| Formula | Symmetry | System | Method | Result | lab value |
|---|---|---|---|---|---|
| fcc Mo | - | - | PBEsol | density of states within about 0.2 eV of the Fermi level 1.273 states/eV per atom; mean Fermi velocity 5.466 10⁵ m/s | - |
| GaAs | - | - | PBE | lattice constant a 5.747 Å; density 5.061 g/cm³; mean distance to the nearest neighbour 2.489 Å; shortest distance from As to its first shell of neighbours 2.489 Å; longest distance from As to its first shell of neighbours 2.489 Å | a = 5.653 Å (cubic zinc blende, XRD peak at bulk reference position), density 5.318 g/cm³ (cubic, 300 K) |
| HfGe2SiO8 | #35 | - | PET-OMat-S (machine-learned potential) | shear modulus (Hill average) 123.8 GPa; Young's modulus (Hill average) 311.9 GPa | - |
| rock-salt ZnO | #225 | +4.5% shear, axes [110] and [001] | PBE | static dielectric constant 31 | unstrained ZnO (wurtzite, P63mc): static permittivity 9 |